tetragonal TaRu: calculated and measured properties

Density: lab: 14.83 g/cm³ (L1_0) | calculated: DFT-PBE 14.64 g/cm³; DFT-PBEsol 15.12 g/cm³; DFT-r2SCAN 14.89 g/cm³
Lattice constant c: lab: 3.206 Å (diffraction); 3.37 Å (diffraction); 3.389 Å (diffraction) | calculated: DFT-PBEsol 3.39 Å; DFT-PBE 3.425 Å; DFT-r2SCAN 3.391 Å